First-principles data

formula; symmetry; expt.; functional; volume [Å³/atom]
Cu2InRuO6; C2/c; -; r2SCAN+U; 11.9
K6AgBr5; C2/m; -; r2SCAN+rVV10; 35.8
Mg3Pd2Ag3; P-62m; -; r²SCAN; 17.1
CaLa6Y5; C2/m; -; r²SCAN; 36.2
InSbSe; Cm; -; r2SCAN+rVV10; 29.5
NiIn2SnTe; P4/mmm; -; r2SCAN+rVV10; 24.6
Y5Ru2Bi; I4/mcm; -; r²SCAN; 25.8
SrCaMg2Bi4; I4mm; -; r2SCAN+rVV10; 30.4
CeInSiS4; P-1; -; r2SCAN+rVV10; 24.8
BaSrCaWO6; P222; -; r²SCAN; 14.4
Ba2Ag5In5; Amm2; -; r²SCAN; 26.2
langbeinite-type K2Be3Mn2F12; -; volume 13.46 Å³/atom (293 K, diffraction); r2SCAN+U; 13.6
SrCa3Mg8; R3m; -; r²SCAN; 29.1
KCe2Te6; Amm2; -; r2SCAN+rVV10; 34.9
Rb2SeO3; P321; -; r²SCAN; 21.6
SnP4O11; P21/c; -; r²SCAN; 15.4
CaMgPd2Si2; P-3m1; -; r²SCAN; 18.2
Sc5AuGa4; P4/mmm; -; r²SCAN; 18.8
Ba4BiS2; Cmcm; -; r2SCAN+rVV10; 38.9
Zr4InC3; P63/mmc; -; r²SCAN; 15.8
TeCl; C2/m; -; r2SCAN+rVV10; 29.4
La4InGe3; Pmm2; -; r²SCAN; 28.5
Zn2(AsO4)(OH); Pnnm; volume 12.06 Å³/atom (diffraction); r²SCAN; 11.9
LaRuSn; C2/m; -; r²SCAN; 24.1
SrLa3Pt8; R3m; -; r²SCAN; 19.9
Ni2PdPtSi2; P4mm; -; r²SCAN; 12.6
YPd5Te; P4/mmm; -; r²SCAN; 18.3
Ca4Pd3Ag; Pmm2; -; r²SCAN; 24.0
Sc3SnCN; P-3m1; -; r²SCAN; 15.8
Ag2Ga2Bi; I4/mmm; -; r²SCAN; 20.6
CsNpTiS4; P-1; -; r2SCAN+rVV10; 28.7
La2YMgC; P4/mmm; -; r²SCAN; 28.3